Computed values

1. A15 V3Pb in Pm-3n, +1.6% uniaxial strain along [111]: SevenNet-0 (machine-learned potential) strain energy 0.757 meV per atom, axial stress under uniaxial loading (tensile positive) 0.958 GPa
2. C₃Si₅ in No. 156: PET-MAD-S 1.6 (machine-learned potential) formation energy 0.59 eV atom⁻¹
3. CdMgSe₂ in No. 186: HSE06@PBE theoretical lowest direct band-gap energy E_dir 2.100 eV
4. wurtzite aluminum antimonide, ε_biax = +2.4% in the (112̄0) plane: DFT-PBEsol V/N 30.1 Å3/atom; vs observed: unstrained AlSb (F-43m): volume = 28.86 Å³/atom (diffraction)
5. Ge₂Pb₅Si₅ in No. 156, in the unit cell of Sn₅Ge₂Si₅: DFT-PBE electronic DOS in a window of about ±0.4 eV centered on the Fermi energy 0.421 states/eV per atom
6. MoNbS₄Se₄W₂ in No. 187: MACE-MPA-0 (machine-learned potential) (remark: doubtful: it includes the strain energy of another functional's geometry) formation energy -0.71 eV atom⁻¹
7. nickel germanide in No. 216: WC electronic DOS in a window of about ±0.2 eV centered on the Fermi energy 0.523 states/eV per atom, avg. Fermi velocity vF 7.869 10⁵ m/s
8. GePd₂Si in No. 31, ε_biax = +1.5% in the (001) plane: DFT-PBEsol theoretical E_gap 0.00 eV
9. InAsN2 in P-4m2: DFT-PBE mass per unit volume 5.969 g/cm3, mean nearest-neighbor separation 2.126 Å, a 3.712 Å, c 4.396 Å, mean As-site bond distance (CN = 4) 2.091 Å
10. CuPt-ordered AlAs₂Ga, [0001] axis strained uniaxially by +2.4%: GFN1-xTB (tight binding) strain energy 3.796 meV per atom, axial stress under uniaxial loading (tensile positive) 2.211 GPa
11. CaF₄Pb in No. 166: PET-MAD-S 1.6 (machine-learned potential) lowest optical phonon frequency at Γ (imaginary shown as negative) 44.89 cm^-1
12. La2CoO4 in I4/mmm: DFT-PBEsol electronic DOS in a window of about ±0.2 eV centered on the Fermi energy 0.379 states/eV per atom, electron spin polarization in an energy window around EF -67.04 %, maximum spin magnetic moment on a single atom 1.412 μ_B; vs observed: La2CoO4 (Cmce): ordered moment = 2.9 μB (for Co)